formula  symmetry  system  method  remark  result  experiment
Ta6CrOsRu4  Immm  pressure: 3 GPa  r2SCAN  -  volume 15.4 Å³/atom  -
Cd2HgS3  I4/mmm  -  HSE06  -  calculated band gap 0.00 eV  -
Ti3C2Si MAX phase  -  pressure: 1.5 GPa  LDA  -  density of states within about 0.4 eV of the Fermi level 0.312 states/eV per atom  -
Ga4AlBP6  P3m1  -  PET-OMat-S (machine-learned potential)  -  bulk modulus 84 GPa  -
MnNiZn2  I4/mmm  pressure: 3 GPa  SevenNet-l3i5 (machine-learned potential)  -  shear modulus (Hill average) 42.40 GPa; Young's modulus (Hill average) 116.5 GPa; elastic constant C11 199.1 GPa; elastic constant C12 141.2 GPa; elastic constant C13 140.7 GPa; elastic constant C33 158.5 GPa  -
Nb5Te4  I4/m  [001]–[100] shear strain: +1.12%  r2SCAN  -  density of states within about 0.2 eV of the Fermi level 0.572 states/eV per atom; energy relative to the unstrained cell 0.545 meV/atom; shear stress 0.702 GPa  -
Pt16ZrBi  C2/m  -  LDA  doubtful: it includes the strain energy of another functional's geometry  energy of formation -0.25 eV/atom  -
ordered Hf0.25Zr0.75Zn2  P3m1  -  LDA  -  calculated band gap 0.00 eV  -
In6C3N2  R-3m  -  HSE06  -  density of states within about 0.4 eV of the Fermi level 0.060 states/eV per atom  -
TiNi5  Cmmm  +0.75% biaxial strain in the (001) plane  HSE06  -  density of states within about 0.2 eV of the Fermi level 0.470 states/eV per atom; energy relative to the unstrained cell 1.095 meV/atom; mean in-plane stress, positive in tension 1.942 GPa  -
AgCuCdSiSe4  I-4  -  r2SCAN  -  shear modulus (Hill average) 19.92 GPa; Young's modulus (Hill average) 53.90 GPa; elastic constant C11 81.30 GPa; elastic constant C12 54.77 GPa; elastic constant C13 51.97 GPa  -
TiMo3  Fm-3m  -  PBEsol  -  density of states within about 0.2 eV of the Fermi level 0.778 states/eV per atom; mean Fermi velocity 5.839 10⁵ m/s  -
BeZn2Se2Te  P3m1  biaxial ε_∥ = +0.75%, (10-10) plane  GLLB-SC  -  mean electron mass 0.14 m_e  -
BaAl2TiO6  R-3  R-3 order with 33% unlike pairs  MACE-MPA-0 (machine-learned potential)  -  energy of formation -3.08 eV/atom  -
zinc-blende ZnS  F-43m  -  evGW@r2SCAN  -  calculated smallest direct gap 3.965 eV  band gap = 3.84 eV (β, zincblende)
HfSiO4  I41/amd  +1.5% uniaxial strain along [110]  r2SCAN  -  volume 10.7 Å³/atom  unstrained HfSiO4 (I41/amd): volume = 10.73 Å³/atom (diffraction)
Y3Sc3P2As3Sb  Cm  -  PBEsol  -  density of states within about 0.4 eV of the Fermi level 0.159 states/eV per atom  -
CaCd  Fd-3m  -  PBEsol  -  density of states within about 0.2 eV of the Fermi level 0.166 states/eV per atom; mean Fermi velocity 5.015 10⁵ m/s; energy relative to the Pnma structure 55.43 meV/atom  -
CuPt  Pmma  -  SevenNet-l3i5 (machine-learned potential)  -  volume 13.8 Å³/atom  -
Co3Ni3Ru2  Pmmm  -  PET-OMat-S (machine-learned potential)  -  shear modulus (Hill average) 95.58 GPa; Young's modulus (Hill average) 243.9 GPa; Poisson's ratio (Hill average) 0.276; longitudinal speed of sound in a polycrystal 5.565 km/s; transverse speed of sound in a polycrystal 3.096 km/s; elastic Debye temperature 454.1 K  -
NbW2Re4  I4mm  -  LDA  doubtful: it includes the strain energy of another functional's geometry  energy of formation 0.12 eV/atom  -
V2NiRh  Cmcm  -  PBEsol  -  density of states within about 0.2 eV of the Fermi level 1.087 states/eV per atom  -
Pb3F4Br2  P-3m1  -  SevenNet-l3i5 (machine-learned potential)  -  shear modulus (Hill average) 4.44 GPa; Young's modulus (Hill average) 11.65 GPa; elastic constant C11 39.00 GPa; elastic constant C12 12.97 GPa; elastic constant C13 3.90 GPa; elastic constant C33 6.97 GPa  -
Sc4RhAg3  P4/mmm  -  PET-OMAD-S (machine-learned potential)  -  energy of formation -0.47 eV/atom  -
AlB2-type TaB2  P6/mmm  -0.5% uniaxial strain along [0001]  PET-OMat-S (machine-learned potential)  -  volume 9.2 Å³/atom  unstrained TaB2 (P6/mmm): volume = 8.98 Å³/atom (diffraction)
K2LiAlH6  Fm-3m  -  LAK  -  hole mass (harmonic mean over directions) 0.682 m_e; median energy of the optical transitions 7.557 eV  -
Mo7Co  Im-3m  -  r2SCAN  -  density of states within about 0.2 eV of the Fermi level 0.676 states/eV per atom; spin polarisation near the Fermi level 22.70 %; largest spin moment on one atom 1.836 μB  -
Pd7Cd  Fm-3m  biaxial ε_∥ = -2.4%, (110) plane  HSE06  -  volume 15.1 Å³/atom  -
Na3P  Pm-3m  -  AFQMC  -  cohesive energy 2.026 eV/atom  -
Sc3Zn4  I4/mmm  -  MACE-MPA-0 (machine-learned potential)  -  energy of formation -0.21 eV/atom  -
D022 TaPd3  -  +1% biaxial strain parallel to (110), zero out-of-plane strain  PBEsol  -  density of states within about 0.2 eV of the Fermi level 0.364 states/eV per atom; mean Fermi velocity 5.211 10⁵ m/s; energy relative to the unstrained cell 4.719 meV/atom; mean in-plane stress, positive in tension 5.313 GPa  -
TaZr2S2Se4  P3m1  -  r2SCAN+D3(BJ)  -  volume 23.9 Å³/atom  -